FeCo4 in I4/m, (121) surface by r²SCAN -> workfunction 4.87 eV
Ca5 S8 Y3 in #166 by r²SCAN -> net spin moment 0.00 μ_B/atom
CuBeGaSe3 in Cm by AFQMC on cohesion (against r2SCAN) -> AFQMC correction to the cohesive energy 0.03 eV/atom
P2 Sc3 in #62, spin polarisation off by r²SCAN -> shear modulus of elasticity 63.5 GPa, elastic modulus 157 GPa
CaCo2O4 in I41/a by r2SCAN+U, with HSE06's ε∞ -> static dielectric constant 10.5
Br3 Mg1 Rb1 in #194 by AFQMC on the volume (with the RPA's size correction) -> bulk modulus K calculated with AFQMC 19 GPa, AFQMC equilibrium volume 29.97 A^3/atom, AFQMC volume correction -1.4 %
O6 Pd1 Se1 Zn1 in #163 by r2SCAN+rVV10 -> ΔE_f -0.85 eV/atom
Cu2 Fe1 O4 in #74 by r2SCAN+U+rVV10 -> cell volume per atom 10.1 A^3/atom
Ti2Ta3W in P-1 by r²SCAN -> computed bandgap energy 0.00 eV
Gd3MnO7 in Cmcm by r²SCAN -> largest atomic magnetic moment 6.85 μB, saturation magnetization 1.96 T, magnitude of the spin polarisation P at the Fermi energy 100 %, magnetic energy difference ΔE = E_other − E_FM (lowest-energy other order) 9 meV per magnetic atom
Ag1 Al3 As2 Te2 in #115 by r²SCAN -> ρ_calc 4.64 g cm⁻³, energy above the convex hull of competing phases 34 meV/atom, cohesive energy per atom 3.49 eV/atom
zinc-blende GaBi in F-43m, (110) surface by r2SCAN+D4 -> specific surface energy 0.50 J/m2
As1 P1 Zn1 in #24 by r2SCANh -> net spin moment 0.00 μ_B/atom
Al2 O7 V2 in #15 by r2SCAN+U -> incompressibility 137 GPa
Magnéli phase trivanadium pentoxide(010) surface in #13 by r²SCAN -> specific surface energy 1.38 J/m2
Zn2TiO4 in P4322 by r²SCAN -> incompressibility 179 GPa [measured: Zn2TiO4 (alloy, Fd-3m): bulk modulus 162 GPa (synchrotron XRD in a diamond-anvil cell)]
Co1 Mn2 Pb1 in #44 by r²SCAN -> incompressibility 80 GPa
N3 O1 Ti4 in #221 by r²SCAN -> ΔE_f -2.10 eV/atom
Li3 Pd1 Sr1 in #2 by r²SCAN -> cell volume per atom 23.4 A^3/atom
S4 Sn1 Zn2 in #82 by r²SCAN -> ρ_calc 4.00 g cm⁻³, energy above the convex hull of competing phases 45 meV/atom, cohesive energy per atom 3.30 eV/atom
MgHgTe2 in P-4m2 by AFQMC on cohesion (with the RPA's size correction) -> AFQMC cohesive energy 2.37 eV/atom, ratio of the correlation contribution to the total cohesive energy 45 %
sodium aluminate in #227 by AFQMC on cohesion (with the RPA's size correction) -> AFQMC cohesive energy 5.11 eV/atom, ratio of the correlation contribution to the total cohesive energy 31.2 %
As3 Lu1 O9 in #9 by HSE06 -> Heyd–Scuseria–Ernzerhof (HSE06) bulk modulus B 33 GPa, HSE06 shear modulus G 25 GPa, elastic modulus E at the HSE06 level 60 GPa
yttrium(III) telluride in #70 by r²SCAN -> cell volume per atom 35.4 A^3/atom
Mn1 O5 V2 in #63 by r2SCAN+U -> incompressibility 166 GPa
Mg1 Mo2 O4 in #227 by r2SCAN+DMFT at 600 K, paramagnetic -> paramagnetic bandgap E_g calculated with DMFT 0.0 eV
Al2SnO4 in Ama2 by derived from the RPA on the volume (on r2SCAN's orbitals) -> density (RPA) 3.98 g cm⁻³
NaLaO2 in I41/amd by HSE06 -> computed bandgap energy 4.55 eV
PtAgBi2 in P-3m1, (10-10) surface by r2SCAN+rVV10 -> specific surface energy 0.84 J/m2
H7 La1 Mg2(103) surface in #92 by r²SCAN -> specific surface energy 0.69 J/m2
Ca1 H1 Sb1 Zn1 in #129 by r2SCAN+rVV10 -> ΔE_f -0.60 eV/atom
Mg1 O3 Zn2 in #44 by r2SCAN+rVV10 -> ΔE_f -2.06 eV/atom